First-principles data

RuAgSb<sub>6</sub> (space group C2/m, monoclinic) / r2SCAN+rVV10 / states at the Fermi level per eV per atom of its element (Ru 4d) 0.63 / states at the Fermi level per eV per atom of its element (Ag 4d) 0.21 / states at the Fermi level per eV per atom of its element (Sb 5s) 0.059 / states at the Fermi level per eV per atom of its element (Sb 5p) 0.36
CsK<sub>2</sub>OsO<sub>4</sub> (space group I-4m2, tetragonal) / DFT-r2SCAN / net magnetic moment 0.0 μB/atom
CsNaZnBr<sub>4</sub> (space group P2<sub>1</sub>/m, monoclinic) / r2SCAN+rVV10 / quadrupole coupling size (Na) 1.59 MHz / highest NQR line (Na) 0.802 MHz / field gradient Vzz (Zn) -1.07 ×10²¹ V/m² / field gradient's asymmetry (Zn) 0.69 / quadrupole coupling size (Zn) 3.15 MHz / highest NQR line (Zn) 0.876 MHz
C4H8N2O5 (space group Pnma) / DFT-HSE06 / calculated least direct gap 5.64 eV / calculated band gap with spin-orbit coupling 5.61 eV
Ti<sub>2</sub>CAs (space group R3m, rhombohedral) / DFT-r2SCAN / elastic constant (C11) 218 GPa / elastic constant (C12) 152 GPa / elastic constant (C13) 136 GPa / elastic constant (C33) 294 GPa / elastic constant (C44) 125 GPa / elastic constant (C14) 2.2 GPa
wurtzite SiC / r2SCAN shifted to the HSE06 gap / onset of direct absorption at 1 per μm 5.71 eV / calculated onset above band gap 2.55 eV / onset of direct absorption at 10 per μm 5.95 eV / direct absorption at 589 nm 0.00 per μm / efficiency of an ideal solar cell 0.5 μm thick by direct absorption 0.0 %
AuZnGa (space group F-43m, cubic) / DFT-r2SCAN / bulk modulus 98 GPa
NaCuP<sub>2</sub>O<sub>7</sub> (space group Cc, monoclinic) / r2SCAN shifted to the HSE06 gap / calculated onset above band gap 0.09 eV / onset of direct absorption at 10 per μm 2.47 eV / direct absorption at 589 nm 0.00 per μm / efficiency of an ideal solar cell 0.5 μm thick by direct absorption 15.8 %
CaMnP₂O₇ (space group P2₁/c) / r2SCAN+U / volume 12 Å³/atom; vs expt.: CaMnP2O7 (P-1): volume = 11.81 Å³/atom (diffraction)
La<sub>2</sub>RhIrGa (space group P4/nmm, tetragonal), 193Ir Mössbauer parameters / DFT-r2SCAN / isomer shift against Ir metal (Ir) 3.48 mm/s
UHfSe<sub>4</sub> (space group C2/m, monoclinic) / r2SCAN+rVV10 / calculated band gap with spin-orbit coupling 0.00 eV
C<sub>8</sub>H<sub>4</sub>ClNO<sub>2</sub> (space group Pna2<sub>1</sub>, orthorhombic) / r2SCAN+rVV10 / energy above hull 297 meV/atom / cohesive energy 5.40 eV/atom / density 1.77 g/cm³
RbCuMnCl<sub>5</sub> (space group C2/c, monoclinic) / r2SCAN+U+rVV10 / volume 25 Å³/atom
SiP2O7 (space group Pa-3) / DFT-r2SCAN / field gradient Vzz (Si) -0.06 ×10²¹ V/m² / field gradient's asymmetry (Si) 0.00 / field gradient Vzz (P) 5.06 ×10²¹ V/m² / field gradient's asymmetry (P) 0.00
AlRhSe3 (space group Pnma) / DFT-r2SCAN / mean electron effective mass 1.00 m_e
Zr<sub>6</sub>ON<sub>5</sub> (space group C2/m, monoclinic) / DFT-r2SCAN / daylight through a 10 nm film 47 % / width of hyperbolic range 0.00 eV / mean interband ε2 from 800 to 2500 nm 45
Rb<sub>2</sub>NaCaCl<sub>5</sub> (space group Cmcm, orthorhombic) / r2SCAN+rVV10 / mean Bader basin volume (Rb) 26.5 Å³ / mean Bader basin volume (Na) 10.2 Å³ / mean Bader basin volume (Ca) 13.4 Å³ / mean Bader basin volume (Cl) 35.0 Å³
CuSn(BO<sub>3</sub>)<sub>2</sub> (space group P-1, triclinic) / r2SCAN shifted to the HSE06 gap / refractive index at 589 nm (at 49° from c) 1.74 / refractive index at 589 nm (at 43° from c) 1.82 / refractive index at 589 nm (at 22° from a) 1.89
MgPt<sub>2</sub>AuO<sub>6</sub> (space group Cmmm, orthorhombic) / DFT-r2SCAN / mean Bader charge (Mg) 1.77 e / mean Bader charge (Pt) 1.48 e / mean Bader charge (Au) 1.11 e / mean Bader charge (O) -0.97 e
Tm<sub>3</sub>Pt (space group Pnma, orthorhombic) / DFT-r2SCAN (remark: 4f levels left out) / calculated band gap 0.0 eV
Sr<sub>2</sub>MgGa<sub>3</sub>Al<sub>4</sub> (space group P-4m2, tetragonal) / DFT-r2SCAN / unscreened plasma energy of free electrons 3.67 eV / least unscreened plasma energy over polarisations 1.50 eV / lowest plasmon 12.77 eV / sunlight absorbed by an opaque piece 41 % / daylight through a 10 nm film 15 % / width of hyperbolic range 0.12 eV
CoPdPt2 (space group R-3m) / DFT-r2SCAN / interband ε2 (0.5 eV) 80 / interband ε2 (0.75 eV) 72 / interband ε2 (1 eV) 52 / interband ε2 (1.25 eV) 40 / interband ε2 (1.5 eV) 31 / interband ε2 (2 eV) 19
Zr<sub>2</sub>Co<sub>3</sub>Sn<sub>2</sub> (space group R3m, rhombohedral) / DFT-r2SCAN / plasma frequency 1.96 eV / rms Fermi velocity 1.94 ×10⁵ m/s / resistivity times mean free path 27.3 ×10⁻¹⁶ Ω m² / lowest plasma frequency 1.83 eV / highest plasma frequency 2.02 eV / resistivity times mean free path along best axis 25.8 ×10⁻¹⁶ Ω m²
Sr4MgIn (space group P4/mmm) / DFT-r2SCAN / elastic constant (C11) 34.1 GPa / elastic constant (C12) 9.6 GPa / elastic constant (C13) 13.1 GPa / elastic constant (C33) 26.1 GPa / elastic constant (C44) 15.4 GPa / elastic constant (C66) 15.8 GPa